DFT results

According to PBE+D3(BJ), Se at the Cl position (SeCl) in LiInAsCl in No. 160 (1/7 substitution) (remark: doubtful) has a net μ_spin per cell of 0.034 μB and a largest single-site spin moment (m_max) of 0.002 μB.
According to PBE, AlAg in No. 123 has a V/N of 17.0 Å^3/atom. Experimentally, AlAg (R-3m) has a volume of 17.18 Å³/atom (diffraction).
At the r2SCAN level, Mg3CdS4 in No. 12 shows a calculated density of 3.560 g cm⁻³, a mean nearest-neighbour distance of 2.614 angstrom and a mean separation ⟨d⟩ between cadmium and its 6 closest neighbors of 2.693 angstrom.
At the HSE06 level, As at the S position (AsS) in a sheet of GaSBr (25% As-doped) (remark: doubtful: the step to a band edge, which was taken from another method's bands, may not hold here) shows an electron work function of 6.11 eV.
At the PBE level, a (11-20)-oriented film of HfNbC2 (approximately 8 Å thick, {110} in cubic notation, with tantalum replacing the outermost niobium) shows a mean density of states in a window of roughly ±0.2 eV centred on EF of 0.298 states/eV per atom.
According to PBE, a neutral vacant O site (VO) in BiGaO3 in No. 161 (calculated in a cell of 30 atoms) has an average outward movement of the atoms coordinating the defect site of -0.055 angstrom and a maximum displacement of a host atom from its unrelaxed position of 0.609 angstrom.
At the rigid-ion Morse (force field) level, Ni2TiSnO6 in R3 shows an elastic stiffness c44 of 58.90 GPa.
According to MACE-MPA-0 (machine-learned potential), the (001) surface of ZnSnO3 in C2/m (7.7 Å film) has a specific surface energy of 0.84 J/m2.
At the r2SCAN level, Sc2TaNbO8 in No. 21 shows a calculated bandgap energy of 2.81 eV.
At the PBEsol level, Pb at the Cu position (PbCu) in chalcopyrite CuGaS2 in No. 122 (1/8 substitution) shows a lattice parameter a of 5.381 angstrom, a lattice constant c of 10.68 angstrom, a doped-site bond distance d_avg, averaged over the 4 nearest neighbours of 2.738 angstrom and a volume change per atom of 5.803 %.
At the PBE level, N at the O position (NO) in AgO in No. 131 (25% N-doped) shows a mean density of states in a window of roughly ±0.4 eV centred on EF of 0.421 states/eV per atom.
At the PBEsol level, a neutral Pd-on-Ni antisite defect (PdNi) in PdNiSi2 in No. 31 (calculated in a cell of 32 atoms) shows an average outward movement of the atoms coordinating the defect site of 0.058 angstrom and a maximum displacement of a host atom from its unrelaxed position of 0.126 angstrom.
At the PET-MAD-S 1.6+D3(BJ) (machine-learned potential) level, MgSbSe3 in No. 148 shows an elastic stiffness c44 of 14.13 GPa and a Hill-averaged Poisson ratio of 0.240.
At the LDA level, BaCaHfZrO6 in No. 82 (remark: doubtful) shows a directional harmonic mean hole mass ⟨1/mh*⟩⁻¹ of 1.287 m₀.
At the PBEsol level, neutral interstitial S (S_i) in Zn6S4SeTe in No. 156 (calculated in a cell of 36 atoms) shows a maximum displacement of a host atom from its unrelaxed position of 0.923 angstrom.
At the optB88-vdW level, an ultrathin sheet of HfZrSe4 in No. 12 (number of layers: 1) shows a conduction band minimum below the vacuum level of 5.35 eV.
According to LDA, the (11-20) CdZnO2 surface in No. 156 (10.1 Å slab) has a conduction band minimum below the vacuum level of 5.49 eV.
According to PET-OMat-S (machine-learned potential), Si at the Al position (SiAl) (site 2 of 4) in IrAl in No. 156 (1-in-16 doping, with -3% equibiaxial strain parallel to (0001)) has a substitution energy E_sub of 0.50 eV.
According to LDA, an ultrathin sheet of Sb2Se3 in No. 62 (2-layer) has a directional harmonic mean hole mass ⟨1/mh*⟩⁻¹ of 0.684 m₀.
At the MACE-MPA-0+D3(BJ) (machine-learned potential) level, Sn2AsPCl2 in No. 6 shows a heat of formation of -0.46 eV atom⁻¹.
At the LDA level, the (11-20) surface of CsCrS2 in R-3m (7.3 Å film) shows a magnetization M of 0.75 μ_B/atom.
According to EAM (force field), Pt2Cu3 in R-3m has a GH of 44.56 GPa, a Young's modulus (Voigt–Reuss–Hill average) of 122.0 GPa, an elastic stiffness c11 of 230.5 GPa, an elastic stiffness c12 of 128.2 GPa, an elastic stiffness c13 of 107.4 GPa and an elastic stiffness c33 of 257.3 GPa.
At the r2SCAN level, a neutral vacant Sc site (VSc) in rock-salt ScN (supercell size: 32 atoms, chemical potential limit: N-rich) (remark: doubtful: it includes the strain energy of another functional's geometry) shows an energy of formation of 5.65 eV.
At the PBEsol level, Cd substituting for Ga (site 1 of 2) in InGa2AlO6 in Cm (1 in 6) shows a lattice parameter a of 12.55 angstrom, a b-axis length of 3.129 angstrom, a lattice constant c of 5.932 angstrom, a doped-site bond distance d_avg, averaged over the 4 nearest neighbours of 2.105 angstrom and a volume change per atom of 2.622 %.
At the PBEsol level, BaHfTe3 in No. 62 shows a compression modulus of 47 GPa.
At the PBE level, the (001) InGaBi2 surface in No. 137 (19.7 Å slab) shows a calculated bandgap energy of 0.00 eV.
According to r2SCAN, Ga at the Zn position (GaZn) in ZnSiAs2 in No. 160 (14.3% Ga-doped) has a mean density of states in a window of roughly ±0.4 eV centred on EF of 0.146 states/eV per atom.
At the PET-OMat-S (machine-learned potential) level, the (010) surface of HfTiSi2 in P21/m (5.6 Å film) shows a specific surface energy of 1.80 J/m2.
According to PBEsol, the (11-20) NiAl2 surface in No. 164 (5.6 Å slab) has a specific surface energy of 1.61 J/m2.
At the PBE level, the (010) TiNbO4 surface in No. 30 (7.0 Å slab) shows an electron work function of 4.49 eV.
At the revPBE level, the (11-20) RhCo surface in No. 187 (4.0 Å slab) shows a mean density of states in a window of roughly ±0.2 eV centred on EF of 1.304 states/eV per atom, a spin polarization near the Fermi level of -26.93 % and a largest single-site spin moment (m_max) of 2.106 μB.
According to LDA, Li2AuGe in No. 216 (remark: doubtful: the k-mesh, or the interpolation on it, may be too coarse) has a mean density of states in a window of roughly ±0.4 eV centred on EF of 0.244 states/eV per atom.